DFT results

Crystal & Symmetry & System & Functional & Remark & Result & expt. \\
\hline
K$_3$Cl$_2$Br & P$\bar{6}$m2 & constrained to the Rb$_3$Cl$_2$Br lattice & HSE06@PBE & - & calculated smallest direct gap 5.101 eV & - \\
In$_2$AuBi & F$\bar{4}$3m & - & PET-OMat-S (machine-learned potential) & - & lowest optical phonon at the zone centre (negative if imaginary) 31.53 cm⁻¹ & - \\
Sc$_2$Te$_3$ & C2/c & +2% (001) biaxial strain & DFT-PBEsol & - & volume 25.7 Å³ per atom & unstrained Sc2Te3 (Fddd): volume 29.41 Å³/atom (298 K, diffraction) \\
BaBF$_4$I & F$\bar{4}$3m & constrained to the SrBF$_4$I lattice & PET-MAD-S 1.6 (machine-learned potential) & without LO-TO splitting & highest zone-center phonon frequency 1008 cm⁻¹ & - \\
Mo3WS8 & Pmm2 & - & DFT (LDA) & - & calculated band gap 0.69 eV & - \\
HgMgSe2 & P3m1 & - & PET-MAD-S 1.6 (machine-learned potential) & - & volume 28.1 Å³ per atom & - \\
YGa3N4 & Cmmm & - & MACE-MPA-0 (machine-learned potential) & - & lowest optical phonon at the zone centre (negative if imaginary) -163.0 cm⁻¹ & - \\
ZnSnS$_2$ & P4mm & - & SCAN & - & density of states within about 0.2 eV of the Fermi level 0.113 states/eV per atom & - \\
rock-salt ZrN & - & - & DFT (LDA) & - & density of states within about 0.2 eV of the Fermi level 0.309 states/eV per atom; mean Fermi velocity 10.77 10⁵ m/s; shear modulus (Hill average) 178.0 GPa; Young's modulus (Hill average) 442.3 GPa; elastic constant C11 640.2 GPa; elastic constant C12 109.3 GPa & shear modulus 157 GPa (cubic rocksalt), Young's modulus 510 GPa (fcc), C11 471 GPa (rock salt), C12 88 GPa (rock salt) \\
ordered Hf$_{0.25}$Ti$_{0.75}$O$_2$ & C2/m & - & DFT-PBE & - & formation energy -3.10 eV per atom & - \\
Mg$_3$CTe & Pm$\bar{3}$m & +1.6% (001) biaxial strain & DFT-PBEsol & doubtful & static dielectric constant 30.5 & - \\
GeSc$_2$S$_2$Te$_2$ & Cm & pressurized to 4 GPa & DFT-HSE06 & - & calculated band gap 0.49 eV & - \\
cubic perovskite BaTiO$_3$ & - & - & PET-OMAD-S (machine-learned potential) & - & volume 12.6 Å³ per atom & volume 13.14 Å³/atom (298 K, diffraction) \\
CuAu-I ordered In$_{0.5}$Ga$_{0.5}$As & - & - & DFT-PBE & - & volume 26.6 Å³ per atom & - \\
Y$_4$Sb$_2$Te$_3$ & P$\bar{4}$3m & - & PET-MAD-S 1.6 (machine-learned potential) & - & volume 40.1 Å³ per atom & - \\
In4Te2SeS & - & sheet, +1.5% uniaxial strain along a shortest lattice vector & MACE-MPA-0 (machine-learned potential) & - & energy relative to the unstrained cell 0.976 meV/atom; uniaxial stress, positive in tension 0.543 N/m & - \\
ordered Mg$_{0.4}$Zn$_{0.6}$O & Imm2 & uniaxial strain ε = -3% along [100] & rigid-ion Morse (force field) & - & volume 11.7 Å³ per atom & - \\
CoGe & Pm-3m & - & DFT (LDA) & - & density of states within about 0.2 eV of the Fermi level 0.939 states/eV per atom; mean Fermi velocity 2.893 10⁵ m/s; spin polarisation near the Fermi level -46.54 %; largest spin moment on one atom 0.561 μB & - \\
GeHfO$_3$ & Pm$\bar{3}$m & - & DFT-PBE & - & shear modulus (Hill average) 78.70 GPa; Young's modulus (Hill average) 204.2 GPa; elastic constant C11 333.4 GPa; elastic constant C12 85.58 GPa; elastic constant C44 57.60 GPa & - \\
BiTeI & - & 2D sheet & WC+SOC & - & hole mass (harmonic mean over directions) 0.712 m_e & - \\
rock-salt MgS & Fm-3m & +3% biaxial strain in the (001) plane & PBE+D3 & - & static dielectric constant 20.8 & unstrained MgS (rock salt, Fm-3m): static permittivity 11 \\
CdHgSSe & P3m1 & - & MACE-MPA-0 (machine-learned potential) & - & shear modulus (Hill average) 13.75 GPa; Young's modulus (Hill average) 37.30 GPa; elastic constant C11 60.86 GPa; elastic constant C12 35.41 GPa; elastic constant C13 29.96 GPa; elastic constant C33 79.28 GPa & - \\
ordered Ta$_{0.5}$Nb$_{0.5}$W & F$\bar{4}$3m & - & PW91 & - & formation energy -0.07 eV per atom & - \\
Cu$_4$O$_2$SeS & P2 & -0.75% (001) biaxial strain & DFT-PBEsol & doubtful & strain normal to the (001) plane 0.558 % & - \\